First-principles data

CaPd2O4 in I41/a
functional: DFT-r2SCAN
density: 6.20 g cm⁻³
decomposition energy ΔE$_d$ (compound minus competing phases): 90 meV/atom
atomization energy per atom: 4.41 eV/atom
DOS(E$_F$): 0.52 per eV per atom

BaTi$_2$As$_2$O in P4/mmm
functional: DFT-r2SCAN
modulus of rigidity: 42 GPa
Young's modulus (Y): 106 GPa

La$_2$In$_3$Bi$_3$ in Pmmm
functional: r²SCAN+rVV10
magnetic moment per atom: 0.0 Bohr magnetons per atom

lutetium molybdate in Pbcn
functional: DFT-HSE06
calculated direct band gap: 5.66 eV
density: 4.00 g cm⁻³
decomposition energy ΔE$_d$ (compound minus competing phases): -57 meV/atom

chalcopyrite CuBSe$_2$, B-site Cr (Cr$_{\mathrm{B}}$)
functional: the study of a defect (r²SCAN, against HSE06's band edges)
energy of formation of the defect with the Fermi energy at the gap centre, in the growth limit that favours it: 1.34 eV

CaLa$_2$Te$_3$ in P$\bar{3}$m1
functional: r²SCAN+rVV10
compression modulus: 52 GPa

Li$_4$NpO$_5$ in I4/m, neutral missing O atom (v$_{\mathrm{O}}$)
functional: r²SCAN+U
total magnetic moment difference (cell with one vacancy minus perfect cell): 0.00 μB

LaPtAl$_3$ in I4mm
functional: DFT-r2SCAN
volume per atom: 20 Å3/atom

Y$_6$GaSe$_3$S$_2$ in C2/m, neutral missing Ga atom (v$_{\mathrm{Ga}}$), Ga-rich
functional: r²SCAN+rVV10
defect formation enthalpy ΔH$_f$: 2.4 eV

KNaS2O7 in P-1
functional: DD-r²SCANH
DD-r2SCANH minimum direct gap minus fundamental gap: 0.06 eV

Ag$_{16}$Hg$_8$CoSi$_7$O$_{32}$ in P1, pH: 7
functional: a Pourbaix diagram (r²SCAN, with tabulated energies of ions and oxides)
aqueous decomposition free energy ΔG$_{pbx}$ at 1.23 V and pH 7: 0.18 eV/atom
fraction of non-O, non-H atoms dissolved or released as gas at pH 7 and 1.23 V: 97 %
volume ratio of oxygen-containing solid products to the parent phase at pH 7 and 1.23 V: 0.0

Y$_4$RhGa$_3$ in Pmm2
functional: DFT-r2SCAN
remark: the magnetic order is undecided
largest atomic magnetic moment: 0.09 μB
μ_0M_s: 0.05 T
magnitude of the spin polarization at the Fermi level: 11 %

HfZr$_5$N$_5$ in C2/m
functional: r²SCANh
density: 8.17 g cm⁻³
decomposition energy ΔE$_d$ (compound minus competing phases): 25 meV/atom

Cu$_3$VO$_6$ in Cmc2$_1$
functional: r²SCAN+U+rVV10
volume per atom: 12 Å3/atom

Mn$_2$ScO$_5$ in Cmcm, neutral missing O atom (v$_{\mathrm{O}}$), O-rich
functional: DFT-r2SCAN
defect formation enthalpy ΔH$_f$: 2.9 eV

BaCaSi in Pnma
functional: DFT-r2SCAN
magnetic moment per atom: 0.0 Bohr magnetons per atom

MgHgCd2S4 in I-42m, neutral Cd vacancy
functional: r²SCAN+rVV10
total magnetic moment difference (cell with one vacancy minus perfect cell): 0.00 μB

Ni$_3$PtGe$_4$ (210) surface in P2$_1$/m, no spin
functional: DFT-r2SCAN
γ$_{surf}$: 1.3 J/m2

Ba$_3$Au$_4$Ga$_4$ (103) surface in Immm
functional: DFT-r2SCAN
work function: 2.6 eV

GdPd2In in Fm-3m
functional: DFT-r2SCAN
density: 10.27 g cm⁻³
decomposition energy ΔE$_d$ (compound minus competing phases): 30 meV/atom
atomization energy per atom: 4.46 eV/atom
DOS(E$_F$): 0.52 per eV per atom

ScInS$_3$ in Cmc2$_1$
functional: DFT-r2SCAN
density: 3.53 g cm⁻³
decomposition energy ΔE$_d$ (compound minus competing phases): 45 meV/atom
atomization energy per atom: 4.48 eV/atom

CaVSiO5 in P21/c
functional: r²SCAN+U
modulus of rigidity: 69 GPa
Young's modulus (Y): 177 GPa

YCu$_5$Sn in Pnma
functional: DFT-r2SCAN
density: 8.20 g cm⁻³
decomposition energy ΔE$_d$ (compound minus competing phases): 26 meV/atom
atomization energy per atom: 4.10 eV/atom
DOS(E$_F$): 0.20 per eV per atom

CoNiSi in Pnma
functional: DFT-r2SCAN
compression modulus: 210 GPa